First-principles data

- yttrium tantalate (YTaO4) (#36): DFT-r2SCAN calculated minimum direct energy gap 4.303 eV; vs observed: YTaO4 (C2/c): optical gap 5.0 eV (single crystal, absorption edge from Tauc plots of polarized transmittance)
- C7H5NS5 (#2), -1.5% uniaxial strain along [100]: HSE06+D3(BJ) calculated minimum direct energy gap 1.992 eV
- ZnAl2SnN4 (#6): HSE06@PBE calculated minimum direct energy gap 2.205 eV
- PbBi2Te2Se2 (#10), -3% uniaxial strain along [100]: revTPSS calculated minimum direct energy gap 0.364 eV
- stannite-type Cu2HgSnTe4, +2.4% uniaxial strain along [001]: HSE12s calculated minimum direct energy gap 0.410 eV
- MgAg2SiS2TeSe (#9): DFT-HSE06 calculated minimum direct energy gap 1.410 eV, median energy of optical transitions 5.295 eV
- Pb2SnZnTe4 (#6): DFT-r2SCAN calculated minimum direct energy gap 1.258 eV
- AgBr3 (#166): DFT-HSE06 calculated minimum direct energy gap 1.560 eV
- Sr3N2 (C2/m): DFT-HSE06 calculated minimum direct energy gap 1.714 eV
- ferroelectric lithium tantalate, +2% uniaxial strain along [1-100], other dimensions held: DFT-HSE06 calculated minimum direct energy gap 5.235 eV, harmonic mean of the directional hole effective masses 2.116 m0, elastic strain energy 2.754 meV atom⁻¹, uniaxial stress (tension positive) 4.568 GPa; vs observed: unstrained LiTaO3 (R3c): smallest direct gap 4.9 eV (298 K)
- magnesium aluminate spinel, -1.5% biaxial strain in the (110) plane: DFT-PBEsol calculated minimum direct energy gap 5.300 eV
- KBa2O6Cl (#166): DFT-HSE06 calculated minimum direct energy gap 3.963 eV, median energy of optical transitions 12.30 eV
- scheelite strontium tungstate (#88), +4.5% shear strain between [001] and [100]: DFT-HSE06 calculated minimum direct energy gap 5.943 eV
- chalcopyrite zinc silicon arsenide, +3.6% uniaxial strain along [001]: B3LYP calculated minimum direct energy gap 2.138 eV; vs observed: unstrained ZnSiAs2 (I-42d): smallest direct gap 2.12 eV (300 K, reflectance spectra)
- C2H6N4Se2 (#14), at 4.5 GPa: HSE06+D3 calculated minimum direct energy gap 1.813 eV
- Au2ScInS4 (#17): DFT-HSE06 calculated minimum direct energy gap 2.365 eV